DFT results

MoCo2 (space group Cmcm)
functional: r²SCAN
volume: 11.8 Å³ per atom

W2Ta2S7Se (space group P3m1, #156)
functional: rVV10
volume: 19.7 Å³ per atom

Cu2In (space group Cmcm)
functional: WC
volume: 14.9 Å³ per atom

BaIn2O4 (space group Fd-3m, #227), at 1.5 GPa
functional: r²SCAN
volume: 15.9 Å³ per atom
observed: BaIn2O4 (P21/c) at ambient pressure: volume = 14.68 Å³/atom (diffraction)

CsAg2I3 (space group Immm, #71)
functional: SevenNet-0+D3(BJ) (machine-learned potential)
volume: 36.9 Å³ per atom
observed: CsAg2I3 (Pnma): volume = 39.52 Å³/atom (diffraction)

MgLaCu2 (space group R-3m, #166)
functional: GGA-PBEsol
volume: 20.2 Å³ per atom

Ag2CdPbTe4 (space group I-42m, #121)
functional: PET-OMat-S (machine-learned potential)
volume: 35.7 Å³ per atom

Ag4Cd (space group Immm)
functional: r²SCAN
volume: 17.8 Å³ per atom

GaSb (space group R-3m, #166)
functional: PET-OMat-S (machine-learned potential)
volume: 30.4 Å³ per atom

Sr2GeO4 (space group I4/mmm)
functional: r²SCAN
volume: 13.0 Å³ per atom

ZrAuIn (space group Cmcm, #63)
functional: GGA-PBEsol
volume: 19.8 Å³ per atom

Be2CdZn2Te5 (space group I-4m2)
functional: GGA-PBEsol
volume: 26.6 Å³ per atom

K5AgO2Te (space group P4/mmm, #123)
functional: HSE
volume: 30.3 Å³ per atom

TlAlCl2F4 (space group C2/m, #12)
functional: PET-MAD-S 1.6 (machine-learned potential)
volume: 15.8 Å³ per atom

Sc2VPd3 (space group P2/m, #10)
functional: GGA-PBEsol
volume: 16.4 Å³ per atom

Hf2N2S (space group Immm, #71), -2.4% uniaxial strain along [010]
functional: DFT-LDA
volume: 15.7 Å³ per atom

TeSe2 (space group C2/m)
functional: optPBE-vdW
volume: 29.2 Å³ per atom

Cu3Au-type Ni3Sn
functional: SevenNet-0 (machine-learned potential)
volume: 12.9 Å³ per atom
observed: volume = 13.03 Å³/atom (diffraction)

BaO (space group P42/mnm)
functional: GGA-PBEsol
volume: 26.3 Å³ per atom

AsTe2 (space group C2/m)
functional: r²SCAN+D4
volume: 29.6 Å³ per atom

L12 ScIr3 (space group Pm-3m, #221)
functional: HSE
volume: 14.9 Å³ per atom

MgZn2Te3 (space group Imm2, #44)
functional: r²SCAN
volume: 30.3 Å³ per atom

Li2GaAlSe4 (space group I-42m, #121)
functional: HSE
volume: 23.0 Å³ per atom

VCu3 (space group P4/mmm, #123)
functional: SevenNet-0 (machine-learned potential)
volume: 12.1 Å³ per atom